Calculated properties

hexagonal C2GeHf4P (P-6m2, hexagonal) by PBEsol -> cell volume per atom 15 A^3/atom
monoclinic MgY2Cd4 intermetallic (C2/m, monoclinic) by PET-MAD-S 1.6 (machine-learned potential) -> cell volume per atom 24 A^3/atom
monoclinic potassium selenide K2Se5 (C2/m, monoclinic) by HSE06 -> cell volume per atom 30 A^3/atom
trigonal NiCo2Pd intermetallic (P3m1, trigonal) by EAM (force field) -> cell volume per atom 12 A^3/atom
W (Pm-3n) by PBEsol -> cell volume per atom 16 A^3/atom; vs experimental value: volume = 16.42 Å³/atom (diffraction)
Cs2TaF2Br4 (C2/m) by SevenNet-0 (machine-learned potential) -> cell volume per atom 36 A^3/atom
monoclinic O4S3TeZr4 (Cm, monoclinic) by rev-vdW-DF2 -> cell volume per atom 17 A^3/atom
trigonal Ti3IrCo2 intermetallic (P-3m1, trigonal) by SevenNet-0 (machine-learned potential) -> cell volume per atom 14 A^3/atom
orthorhombic AsGaInSb (P2221, orthorhombic) by r2SCAN -> cell volume per atom 29 A^3/atom
Al4CN2S (I-42m) by r2SCAN -> cell volume per atom 13 A^3/atom
rhombohedral potassium rhodium selenide KRhSe2 (R3m, rhombohedral) by PBEsol -> cell volume per atom 22 A^3/atom
K2SnF6 (P-3m1) by LDA -> cell volume per atom 14 A^3/atom